Computed values

GaPtV (space group F-43m, #216), in the NbPtGa lattice; vdW-DF3-opt1; theoretical band gap: 0.2 eV
Zn3BeTe3S (space group Cm, #8); vdW-DF3-opt2 (remark: doubtful: it includes the strain energy of another functional's geometry); E_f: -0.5 eV per atom
SrBaPF (space group P4/nmm, #129); PET-MAD-S 1.6 (machine-learned potential); lowest ω_opt(Γ) (< 0 if imaginary): 33.74 cm-1
vacancy-ordered double perovskite rubidium hexachlorostannate(IV) (space group Fm-3m, #225); HSE06; theoretical band gap: 3.9 eV; vs observed: optical gap = 4.42 eV (powder, diffuse reflectance)
SnGaSe3 (space group P-31m, #162), +1.5% biaxial strain parallel to (0001); PBEsol+D3; density of states N(E) averaged over approximately E_F ± 0.2 eV: 0.112 states/eV per atom
Nb4S5Se3 (space group Cm, #8), in the Mo4S5Se3 lattice; r²SCAN+D3(BJ); average distance from each atom to its closest neighbor: 2.462 angstrom; mean distance between the niobium site and the 6 closest atoms: 2.484 angstrom
CrRu2Pb (space group R-3m); HSE06; net magnetization: 0.0 μB per atom
kesterite Cu2ZnSnSe4 (space group I-4), +0.5% biaxial strain in the (100) plane; PET-OMat-S (machine-learned potential); total energy per atom referenced to zero strain: 0.207 meV/atom; mean in-plane stress (negative in compression): 0.297 GPa
rhombohedral bismuth iron oxide; r2SCAN; lowest ω_opt(Γ) (< 0 if imaginary): 81.23 cm-1
ZnPd3 (space group I4/mmm, #139); r2SCAN; lowest ω_opt(Γ) (< 0 if imaginary): 124.3 cm-1
Ta3Cr5 (space group P4/mmm); AM05; E_f: 0.0 eV per atom
CaYB4 (space group P6/mmm); HSE06; E_f: -0.4 eV per atom
SnVSe2Te2 (space group P3m1); LDA (remark: doubtful: it includes the strain energy of another functional's geometry); E_f: -0.2 eV per atom
AlGa2N2Sb (space group Cm, #8); LDA; E_f: -0.6 eV per atom
Ti6IrBi (space group Pm-3), +1.5% biaxial strain in the (001) plane, other dimensions held; r2SCAN; density of states N(E) averaged over approximately E_F ± 0.2 eV: 1.011 states/eV per atom; total energy per atom referenced to zero strain: 7.759 meV/atom; mean in-plane stress (negative in compression): 4.667 GPa
copper, under +1.8% shear between [001] and [110]; r2SCAN; electron-phonon coupling constant λ: 0.127; electronic mean free path at room temperature: 40.41 nm; vs observed: unstrained Cu (Fm-3m): electron–phonon coupling constant = 0.08 (femtosecond pump-probe reflectivity)
Sc3TaO (space group Pm-3m); SCAN+rVV10; E_f: -1.2 eV per atom
tetragonal lead titanium oxide (space group P4mm, #99); DD-RSH-CAM; theoretical minimum direct band gap: 4.482 eV
MnFe2Co3 (space group P4/mmm), -1.2% biaxial strain in the (110) plane; HSE06; net magnetization: 2.4 μB per atom
K2AgIrCl6 (space group P-3m1), -0.5% uniaxial strain along [1-100]; HSE06; mean transverse strain ε_trans: 0.126 %
CoMnSe2 (space group P-4m2, #115); optB86b-vdW (remark: doubtful); density of states N(E) averaged over approximately E_F ± 0.2 eV: 0.938 states/eV per atom; avg. Fermi velocity v_F: 1.750 10⁵ m/s; near-E_F spin polarization: -35.40 %; largest on-site spin moment: 2.124 μB
Ru5Ir (space group P-62m); PBEsol; intrinsic resistivity at 300 K: 8 micro-ohm cm
Ag2InY3 (space group P-3m1, #164); PET-OMAD-S (machine-learned potential); bulk modulus B: 66 GPa
K3LuNb2O8 (space group P-3m1); PBEsol (remark: without LO-TO splitting); highest optical phonon frequency at Γ: 885 cm-1